{"formula": "orthorhombic Zr2SiGe(0 1 0)", "sg": "Pmn21, No. 31", "case": "7.0 Å film", "xc": "optB88-vdW", "remark": "doubtful", "density of states within about 0.2 eV of the Fermi level [states/eV per atom]": 0.491}
{"formula": "tetragonal BaSrTa2N2O4", "sg": "I-42m, No. 121", "xc": "GGA-PBEsol", "hole mass (harmonic mean over directions) [m_e]": 0.323}
{"formula": "monoclinic magnesium cadmium zinc oxide (MgCdZn6O8)", "sg": "Cm, No. 8", "xc": "DFT-LDA", "hole mass (harmonic mean over directions) [m_e]": 0.614, "energy of mixing from CdZn3O4 and MgZn3O4 in the Pm structure [meV/atom]": 2.001}
{"formula": "trigonal GeSi2C3", "sg": "P3m1, No. 156", "case": "neutral V(C) defect (next to 3 Ge and 1 Si), 24-atom cell", "xc": "GGA-PBE", "mean outward shift of the defect site's first shell of neighbours [Å]": -0.013, "largest shift of a host atom [Å]": 0.026}
{"formula": "Mg3STe2", "sg": "P-3m1", "case": "(11-20) surface, 8.0 Å film", "xc": "GGA-PBEsol", "mean distance to the nearest neighbour [Å]": 2.612, "distance between the film's outermost nuclei [Å]": 6.848, "shortest distance between two atoms [Å]": 2.436}
{"formula": "tetragonal magnesium rhodium oxide (MgRh2O4)", "sg": "I41/amd, No. 141", "case": "Ir(Rh) defect, 1 in 8", "xc": "r²SCAN", "computed widest gap near the Fermi level [eV]": 1.219, "computed gap between filled and empty levels [eV]": 1.219}
{"formula": "cubic cobalt", "sg": "Fm-3m, No. 225", "xc": "GGA-PBE", "volume [Å³ per atom]": 11, "lab value": "volume 11.13 Å³/atom (291 K, diffraction)"}
{"formula": "HfTaC2", "sg": "R-3m", "xc": "DFT-LDA", "density of states within about 0.4 eV of the Fermi level [states/eV per atom]": 0.267}